DFT results

## γ-titanium aluminide
PBEsol results
phonon-limited in-plane resistivity ρ_ab at 300 K: 16.74 μΩ cm
phonon contribution to the c-axis resistivity at 300 K: 31.47 μΩ cm
λ_e-ph: 0.439
average distance an electron travels between collisions at 300 K: 5.095 nm
experiment: TiAl (phase not stated): resistivity = 48.5 μΩ cm (fused sample)

## rock-salt yttrium monosulfide, biaxially strained by -0.8% in the (001) plane
r²SCAN results
phonon-limited in-plane resistivity ρ_ab at 300 K: 22.55 μΩ cm
phonon contribution to the c-axis resistivity at 300 K: 24.91 μΩ cm
λ_e-ph: 0.704
average distance an electron travels between collisions at 300 K: 4.369 nm

## Li3In2 (R-3m)
r²SCAN results
phonon-limited in-plane resistivity ρ_ab at 300 K: 10.51 μΩ cm
phonon contribution to the c-axis resistivity at 300 K: 16.17 μΩ cm
λ_e-ph: 0.326
average distance an electron travels between collisions at 300 K: 14.75 nm

## 4H hexagonal silver, initial space group P63/mmc
PBEsol results
phonon-limited in-plane resistivity ρ_ab at 300 K: 1.913 μΩ cm
phonon contribution to the c-axis resistivity at 300 K: 1.773 μΩ cm
λ_e-ph: 0.136
average distance an electron travels between collisions at 300 K: 47.27 nm
experiment: Ag (Fm-3m): resistivity = 1.59 μΩ cm (bulk), electron–phonon coupling constant = 0.11 (tunnelling); Ag (fcc, Fm-3m): resistivity = 1.6 μΩ cm (293 K)

## hexagonal close-packed barium
PBEsol results
remark: doubtful
phonon-limited in-plane resistivity ρ_ab at 300 K: 57.46 μΩ cm
phonon contribution to the c-axis resistivity at 300 K: 84.79 μΩ cm
experiment: Ba (BCC, Im-3m): resistivity = 35 μΩ cm (298 K); Ba (bcc, Im-3m): resistivity = 34 μΩ cm (300 K)

## MoSi2-type Hf2Cu
PBEsol results
phonon-limited in-plane resistivity ρ_ab at 300 K: 22.53 μΩ cm
phonon contribution to the c-axis resistivity at 300 K: 30.06 μΩ cm
λ_e-ph: 0.291
average distance an electron travels between collisions at 300 K: 7.922 nm

## Ru2Al3 (No. 139), fixed W2Al3 cell
PBEsol results
phonon-limited in-plane resistivity ρ_ab at 300 K: 10.35 μΩ cm
phonon contribution to the c-axis resistivity at 300 K: 58.09 μΩ cm
λ_e-ph: 0.221
average distance an electron travels between collisions at 300 K: 14.65 nm

## tantalum phosphide (No. 194), fixed VP cell
PBEsol results
phonon-limited in-plane resistivity ρ_ab at 300 K: 16.89 μΩ cm
phonon contribution to the c-axis resistivity at 300 K: 13.40 μΩ cm
average distance an electron travels between collisions at 300 K: 12.37 nm
experiment: unstrained TaP (I41md): resistivity = 77.98 μΩ cm (single crystal, in the basal plane, 300 K, dc transport in a PPMS)

## hcp magnesium, +3% (0001) biaxial strain, out-of-plane dimension fixed
PBEsol results
phonon-limited in-plane resistivity ρ_ab at 300 K: 4.700 μΩ cm
phonon contribution to the c-axis resistivity at 300 K: 4.272 μΩ cm
λ_e-ph: 0.288
average distance an electron travels between collisions at 300 K: 22.29 nm
experiment: unstrained Mg (P63/mmc): resistivity = 4.55 μΩ cm (in the basal plane, 293 K, critical evaluation of published data), electron–phonon coupling constant = 0.28 (point-contact (transport-like) lambda, free-electron model, point-contact spectroscopy); unstrained Mg (hcp, P63/mmc): resistivity = 3.78 μΩ cm (single crystal, along c)

## ordered WGe0.5Si1.5 (No. 99)
r²SCAN results
phonon-limited in-plane resistivity ρ_ab at 300 K: 14.21 μΩ cm
phonon contribution to the c-axis resistivity at 300 K: 9.651 μΩ cm
λ_e-ph: 0.087
average distance an electron travels between collisions at 300 K: 43.53 nm

## AlB2-type lutetium diboride (No. 191)
r²SCAN results
phonon-limited in-plane resistivity ρ_ab at 300 K: 10.13 μΩ cm
phonon contribution to the c-axis resistivity at 300 K: 10.38 μΩ cm
λ_e-ph: 0.370
average distance an electron travels between collisions at 300 K: 11.95 nm

## rutile-type iridium oxide, biaxially strained by +2.4% in the (001) plane
r²SCAN results
phonon-limited in-plane resistivity ρ_ab at 300 K: 8.770 μΩ cm
phonon contribution to the c-axis resistivity at 300 K: 15.75 μΩ cm
λ_e-ph: 0.181
average distance an electron travels between collisions at 300 K: 12.96 nm
experiment: unstrained IrO2 (rutile, P42/mnm): resistivity = 28 μΩ cm (single crystal, in the basal plane, 300 K, resistivity), resistivity = 49 μΩ cm (single crystal, along c, 300 K, resistivity)

## LuAuGe (No. 186), 12 GPa
PBEsol results
remark: doubtful
phonon-limited in-plane resistivity ρ_ab at 300 K: 41.26 μΩ cm
phonon contribution to the c-axis resistivity at 300 K: 100.8 μΩ cm
λ_e-ph: 0.178
average distance an electron travels between collisions at 300 K: 20.34 nm
experiment: LuAuGe (P63mc) at ambient pressure: resistivity = 90 μΩ cm (polycrystal, 300 K)

## rock-salt TiN (Fm-3m), +2.4% uniaxial strain along [001]
r²SCAN results
phonon-limited in-plane resistivity ρ_ab at 300 K: 17.08 μΩ cm
phonon contribution to the c-axis resistivity at 300 K: 25.63 μΩ cm
λ_e-ph: 0.853
average distance an electron travels between collisions at 300 K: 3.313 nm
experiment: unstrained TiN (Fm-3m): resistivity = 21.7 μΩ cm (bulk); unstrained TiN (fcc, Fm-3m): resistivity = 21.7 μΩ cm (293 K)

## RuNi (No. 166)
PBEsol results
phonon-limited in-plane resistivity ρ_ab at 300 K: 10.20 μΩ cm
phonon contribution to the c-axis resistivity at 300 K: 11.19 μΩ cm
λ_e-ph: 0.482
average distance an electron travels between collisions at 300 K: 5.031 nm

## In2NAs (R3m)
PBEsol results
remark: doubtful
phonon-limited in-plane resistivity ρ_ab at 300 K: 57.55 μΩ cm
phonon contribution to the c-axis resistivity at 300 K: 118.1 μΩ cm
λ_e-ph: 0.302
average distance an electron travels between collisions at 300 K: 9.078 nm

## 3R-CaSi2 (R-3m)
r²SCAN results
remark: doubtful
phonon-limited in-plane resistivity ρ_ab at 300 K: 49.90 μΩ cm
phonon contribution to the c-axis resistivity at 300 K: 33.12 μΩ cm
λ_e-ph: 0.157
average distance an electron travels between collisions at 300 K: 15.19 nm
experiment: resistivity = 33.2 μΩ cm (3-layer polytype, polycrystal, 273 K)

## C15 ZrZn2, [001] axis strained uniaxially by -1%
r²SCAN results
remark: doubtful
phonon-limited in-plane resistivity ρ_ab at 300 K: 87.41 μΩ cm
phonon contribution to the c-axis resistivity at 300 K: 95.30 μΩ cm
average distance an electron travels between collisions at 300 K: 1.450 nm

## YB2 (P6/mmm), on the lattice of LuB2
PBEsol results
phonon-limited in-plane resistivity ρ_ab at 300 K: 11.35 μΩ cm
phonon contribution to the c-axis resistivity at 300 K: 14.68 μΩ cm
λ_e-ph: 0.399
average distance an electron travels between collisions at 300 K: 10.46 nm
experiment: unstrained YB2 (P6/mmm): resistivity = 39 μΩ cm (single crystal, in the basal plane, 293 K), resistivity = 39 μΩ cm (298 K)

## ordered GaP0.5Sb0.5 (No. 166)
PBEsol results
phonon-limited in-plane resistivity ρ_ab at 300 K: 21.59 μΩ cm
phonon contribution to the c-axis resistivity at 300 K: 25.19 μΩ cm
λ_e-ph: 1.257
average distance an electron travels between collisions at 300 K: 4.577 nm

## Y2C (R-3m)
PBEsol results
phonon-limited in-plane resistivity ρ_ab at 300 K: 39.18 μΩ cm
phonon contribution to the c-axis resistivity at 300 K: 104.7 μΩ cm
λ_e-ph: 0.285
average distance an electron travels between collisions at 300 K: 4.121 nm
experiment: resistivity = 446 μΩ cm (293 K)

## indium (No. 139), 0.5 GPa
r²SCAN results
phonon-limited in-plane resistivity ρ_ab at 300 K: 9.371 μΩ cm
phonon contribution to the c-axis resistivity at 300 K: 9.888 μΩ cm
λ_e-ph: 1.158
average distance an electron travels between collisions at 300 K: 7.808 nm
experiment: In (I4/mmm) at ambient pressure: resistivity = 8.33 μΩ cm (in the basal plane, 298 K), electron–phonon coupling constant = 0.805 (inversion of superconducting tunnelling spectra); In (tetragonal, I4/mmm) at ambient pressure: resistivity = 8 μΩ cm (single crystal, along c, 298 K)

## α-nickel(II) sulfide, 10 GPa
PBEsol results
phonon-limited in-plane resistivity ρ_ab at 300 K: 44.97 μΩ cm
phonon contribution to the c-axis resistivity at 300 K: 23.89 μΩ cm
λ_e-ph: 0.693
average distance an electron travels between collisions at 300 K: 3.492 nm

## NbMo (No. 129), 2/2 superlattice
PBEsol results
phonon-limited in-plane resistivity ρ_ab at 300 K: 4.562 μΩ cm
phonon contribution to the c-axis resistivity at 300 K: 4.913 μΩ cm
λ_e-ph: 0.293
average distance an electron travels between collisions at 300 K: 14.77 nm